DFT results

crystal	space group	method	remark	formation energy per atom [eV atom⁻¹]	experiment
As1 Ba1 Rb1	P6₃/mmc, No. 194	optPBE-vdW	-	-0.85	-
Ag1 In1 O8 S2	C2/m, No. 12	mBEEF	-	-1.55	-
Ag1 Ga1 Ti6	P6̄m2, No. 187	r2SCAN+SOC	-	-0.11	-
Al4 Ca1 Pb2 Pt2 Sr1	Amm2, No. 38	DFT (PBEsol)	-	-0.63	-
Ga3 Ni2 Ru1	P4/mmm, No. 123	r2SCAN meta-GGA	-	-0.37	-
CdZnIn4O8	R3m	SevenNet-l3i5 (machine-learned potential)	-	-1.46	-
Al1 Cu2 Ga1 Se4	I4̄2m, No. 121	r2SCAN meta-GGA	-	-0.65	-
Cd1 O5 Pb1 Zr1	P1̄, No. 2	BLYP	doubtful: it includes the strain energy of another functional's geometry	-1.87	-
Ti5 Zn1	P6̄m2, No. 187	WC	-	-0.02	-
Be4SiGe	R-3m	LAK	doubtful: it includes the strain energy of another functional's geometry	0.33	-
Mo2N	P-31m	rMS-RPBEl	-	-0.14	Mo2N (I41/amd): formation enthalpy = -81.9 kJ/mol (at 298 K, by combustion calorimetry)
Al3 Ir1 Ta2	P6₃/mmc, No. 194	HSE06 hybrid DFT	-	-0.69	-